Computed values

PET-MAD-S 1.6 (machine-learned potential) run on orthorhombic In2Au in Pnma, -2% biaxial strain in the (010) plane finished: cell volume per atom = 22.3 Å^3/atom [experimental value: unstrained In2Au (Fm-3m): volume = 22.91 Å³/atom (diffraction)]
PBEsol run on orthorhombic Ag2PdTe in Cmcm finished: cell volume per atom = 19.5 Å^3/atom
rev-vdW-DF2 run on CdGe3Zn2O6 in Cmm2 finished: cell volume per atom = 15.0 Å^3/atom
HSE06+D3(BJ) run on monoclinic C6H9N3S2 in P21, +3% biaxial strain in the (001) plane finished: cell volume per atom = 12.4 Å^3/atom